Computed values

Within PET-MAD-S 1.6 (machine-learned potential), the (11-20) surface of CaMgS2 (R-3m) (5.7 Å film) is found to have a specific surface energy of 1.06 J m⁻².
A (1 1 0) slab of monoclinic lutetium disilicate (C2/m) (15.8 Å film) was studied in DFT-r2SCAN (remark: doubtful: it includes the strain energy of another functional's geometry), where its specific surface energy equals 1.19 J m⁻².
A (112̄0)-oriented slab of ordered GaAs₀.₅Sb₀.₅ (about 8 Å thick ({110} on the underlying cubic axes), with N for the outermost As) was studied in HSEsol, where its valence band maximum below the vacuum level equals 4.94 eV.
Within DFT-HSE06, a sheet of WMo2S6 (Cm) (1 layer) is found to have an EA of 4.02 eV.
A neutral Ti vacancy in orthorhombic PdSi₂Ti (Pmn2₁) (32-atom cell, from the pure elements) was studied in DFT-PBE (remark: doubtful: it includes the strain energy of another functional's geometry), where its formation enthalpy equals 1.46 eV.
Ga4P2AsSb (R3m) was studied in DFT-r2SCAN (remark: doubtful: the gap is so narrow that the bands may be crossed or inverted), where its calculated lowest direct band-gap energy E_dir equals 0.108 eV.
Neutral antisite Mn on the Cd sublattice in monoclinic CdMnSe₂ (C2/m) (32-atom cell, from the pure elements) was studied in DFT-PBEsol, where its formation enthalpy equals 0.35 eV.
Within revPBE, monoclinic Al₄AsPSb₂ (Cm) (remark: doubtful: it includes the strain energy of another functional's geometry) is found to have a formation enthalpy of -0.34 eV per atom.
Within MACE-MPA-0+D3(BJ) (machine-learned potential), rhombohedral Sb₂SeTe₂ (R3m) is found to have a V/N of 29.5 Å³ per atom. When Sb2SeTe2 (R-3m) is measured, the volume is 30.32 Å³/atom (302 K, diffraction).
A (0 1 0) slab of monoclinic ordered Na₀.₅Li₀.₅Ga₄ (C2/m) (4.2 Å film) was studied in DFT-PBEsol, where its work function equals 3.79 eV.
Within WC, FeS (Pnma) is found to have a formation enthalpy of -0.45 eV per atom. Experimentally, FeS (phase not stated) has a formation enthalpy of -95.1 kJ/mol (298 K).
Within PBE+D4, CuAu-ordered GaP₀.₅As₀.₅ is found to have a V/N of 21.3 Å³ per atom.